As measured, WN (P-6m2) has a volume of 10.23 Å³/atom (diffraction).
Q: What does DFT (PBE) give for δ-WN (P-6m2)?
A: The volume is 10.4 Å³/atom.

Q: What does MACE-MPA-0+D3(BJ) (machine-learned potential) give for SnSiO4 (I41md)?
A: The volume is 10.1 Å³/atom.

Task: estimate the DFT (PBEsol) result for MgCd3Se2TeS (Pm).
Answer: volume 28.1 Å³/atom

Measurements on MnSi (P213) find a volume of 11.84 Å³/atom (diffraction).
Task: estimate the MACE-MPA-0 (machine-learned potential) result for B20 MnSi (P213).
Answer: volume 11.8 Å³/atom

Q: What does rigid-ion Morse (force field) give for Mg3ZnO4 (Pm-3m)?
A: The volume is 9.4 Å³/atom.

Task: estimate the MACE-MPA-0 (machine-learned potential) result for TiWGe2Si2 (C2).
Answer: volume 14.6 Å³/atom

When InS (Pnnm) is measured, the volume is 23.29 Å³/atom (diffraction).
Q: What does PBE+D3(BJ) give for InS (P63/mmc)?
A: The volume is 26.4 Å³/atom.

Task: estimate the DFT (LDA) result for SiSn (F-43m).
Answer: volume 26.2 Å³/atom

Q: What does PET-OMat-S (machine-learned potential) give for ZrTi2N3 (P-3m1)?
A: The volume is 10.5 Å³/atom.

As measured, Al2O3 (R-3c) has a volume of 8.48 Å³/atom (diffraction).
Q: What does rigid-ion Morse (force field) give for Al2O3 (R3m)?
A: The volume is 8.8 Å³/atom.

Measurements on CdF2 (Fm-3m) find a volume of 13.03 Å³/atom (diffraction).
Task: estimate the DFT (PBE) result for fluorite CdF2 (Fm-3m).
Answer: volume 13.8 Å³/atom

Task: estimate the DFT (PBEsol) result for HfMoWTiO8 (Pm).
Answer: volume 11.3 Å³/atom

Experimentally, NbPO5 (P4/n) has a volume of 11.97 Å³/atom (298 K, diffraction).
Q: What does DFT (PBEsol) give for high-temperature tetragonal NbPO5?
A: The volume is 12.3 Å³/atom.

Task: estimate the PET-OMat-S (machine-learned potential) result for TiTaGe2Si2 (F222).
Answer: volume 15.4 Å³/atom

Task: estimate the DFT (PBE) result for MgCu2TiO4 (C2/m).
Answer: volume 11.7 Å³/atom

Q: What does rigid-ion Morse (force field) give for MgZnGe2O6 (R3)?
A: The volume is 9.8 Å³/atom.

Q: What does DFT (PBEsol) give for phenacite-type Ge3N4?
A: The volume is 12.4 Å³/atom.

Q: What does DFT (PBE) give for Ge3Sn2SiN8 (C2)?
A: The volume is 12.5 Å³/atom.

Q: What does DFT (LDA) give for TiMo2VTe8 (Pm)?
A: The volume is 24.3 Å³/atom.

Experiment gives Ta2PdS6 (C2/m) a volume of 19.25 Å³/atom (diffraction).
Task: estimate the rev-vdW-DF2 result for Ta2PdS6 (C2/m).
Answer: volume 19.3 Å³/atom

Measurements on AlN (P63mc) find a volume of 10.43 Å³/atom (diffraction).
Q: What does PET-OMAD-S (machine-learned potential) give for wurtzite AlN (P63mc)?
A: The volume is 10.5 Å³/atom.

Q: What does PET-OMat-S (machine-learned potential) give for Nb3MoO6 (R3)?
A: The volume is 11.9 Å³/atom.

Q: What does DFT (PBEsol) give for NaAgAu2F8 (I422)?
A: The volume is 14.3 Å³/atom.

Q: What does PET-MAD-S 1.6 (machine-learned potential) give for In2Al5AsSb4P2 (Cm)?
A: The volume is 27.0 Å³/atom.